Computed values

- CaFeSi2O6 (C2/c): r2SCAN+U, with HSE06's ε∞ static relative permittivity 9.1; vs lab value: static permittivity = 9 (hedenbergite)
- FeB-type YPt (Pnma): PET-MAD (a learned potential that was trained on r2SCAN), at its own relaxed structure and not DFT's volume per atom 22.0 Å3/atom
- LaPdBi (F-43m): rVV10 formation energy per atom -0.95 eV per atom
- Bi12TiO20 (I23): r2SCANh theoretical Eg 3.57 eV; vs lab value: optical gap = 2.9 eV (sillenite, approximate absorption edge)
- B1 AgCl: r²SCAN elastic stiffness c33 70.1 GPa, elastic stiffness c44 5.6 GPa, elastic stiffness c66 5.6 GPa; vs lab value: C44 = 6.25 GPa (single crystal, 293 K, ultrasonic)
- YbCl2 (Pbca): HSEsol formation energy per atom -2.55 eV per atom; vs lab value: formation enthalpy = -800 kJ/mol (298 K)
- B1 CeS: AM05 a-axis lattice constant 5.603 angstrom; vs lab value: a = 5.77 Å (NaCl type)
- rhombohedral Bi (R-3m): optB88-vdW bulk modulus B0 33 GPa; vs lab value: bulk modulus = 31.5 GPa (298 K, isothermal)
- tetragonal CsAuI3 perovskite (I4/mmm): revPBE+D3 volume per atom 41.1 Å3/atom; vs lab value: volume = 41.49 Å³/atom (297 K, diffraction)
- Co2TiGa (Fm-3m): BEEF-vdW net spin moment 0.25 μB/atom; vs lab value: saturation moment per atom = 0.1875 μB
- CsCdAuS2 (Cmme), cell and ions relaxed in r2SCAN+rVV10: evGW0 theoretical Eg 3.82 eV; vs lab value: CsCdAuS2 (orthorhombic): band gap = 3.06 eV
- rock-salt CrN (Fm-3m): PET-OMat (a learned potential that was trained on PBE), at its own relaxed structure and not DFT's volume per atom 8.8 Å3/atom; vs lab value: volume = 8.92 Å³/atom (diffraction)
- A15 V3Si (Pm-3n): r2SCAN0 volume per atom 12.5 Å3/atom; vs lab value: volume = 13.03 Å³/atom (diffraction)
- alpha-BiTaO4, r²SCAN-relaxed geometry: G₀W₀@r2SCAN theoretical Eg 4.66 eV; vs lab value: BiTaO4 (phase not stated): band gap = 2.7 eV
- EuCd2P2 (P-3m1): revPBE+D3 volume per atom 21.8 Å3/atom
- orthoferrite SmFeO3 (Pnma): rev-vdW-DF2 formation energy per atom -2.57 eV per atom; vs lab value: formation enthalpy = -2.809 eV/atom (298.15 K, solid-state electrochemical cells and DSC)
- B27 TiSi: r2SCANh volume per atom 14.6 Å3/atom
- Co3O4 (Fd-3m): r2SCAN+U, at 300 K with vibrations volume per atom 9.6 Å3/atom; vs lab value: volume = 9.43 Å³/atom (296 K, diffraction)
- Ti2Ga (P63/mmc): PBE+D3 a-axis lattice constant 4.465 angstrom, lattice parameter c 5.374 angstrom; vs lab value: a = 4.514 Å (B8_2 (Ni2In type))
- NiSO4·H2O (C2/c): LDA formation energy per atom -1.41 eV per atom
- alpha-Dy2S3: GGA-PBEsol a-axis lattice constant 7.184 angstrom, b-axis length 3.839 angstrom, lattice parameter c 14.961 angstrom; vs lab value: a = 10.609, b = 3.864, c = 10.429 Å (diffraction, on the paper's own axes)
- K3Cr2P3S12 (P21/c): LDA (remark: it relaxed far from the starting structure) a-axis lattice constant 9.461 angstrom, b-axis length 11.643 angstrom, lattice parameter c 18.739 angstrom, interaxial angle β 113.29 °
- TlAgSe2 (P-31m): rVV10 net spin moment 0.00 μB/atom
- Na3MoO4Cl (P4/nmm): r2SCAN0 theoretical Eg 7.19 eV
- xenotime HoPO4: PBEsol, at 300 K with vibrations, on the crystal relaxed again in that volume per atom 11.8 Å3/atom; vs lab value: volume = 11.86 Å³/atom (diffraction)
- rock-salt PbSe (Fm-3m): revPBE (remark: too near zero to be told from an imaginary frequency; without LO-TO splitting) maximum zone-center phonon frequency (no LO-TO splitting) 7 cm-1; vs lab value: zone-centre TO phonon = 5.5 meV (rock-salt)
- CoGa2O4 (Imma): r2SCAN+rVV10 formation energy per atom -1.88 eV per atom
- CeCu2Si2 (I4/mmm): r2SCAN+D3 shear modulus (isotropic average) 81.8 GPa, polycrystalline elastic modulus E 200 GPa, polycrystalline Poisson's ratio ν 0.221, elastic stiffness c11 226 GPa, elastic stiffness c12 50.1 GPa, elastic stiffness c13 79.0 GPa
- CuSO4·5H2O (P-1): rVV10 theoretical lowest direct bandgap 0.93 eV
- Dy-211 (BaDy2CuO5): LDA (remark: 4f moments left out) spin moment at the Cu site 0.51 Bohr magnetons
- full-Heusler Co2TiSn: vdW-DF2 formation energy per atom -0.21 eV per atom; vs lab value: formation enthalpy = -154 kJ/mol (powder, 298 K, high-temperature direct synthesis calorimetry)
- EuGa2Se4 (Fddd): B3LYP formation energy per atom -1.21 eV per atom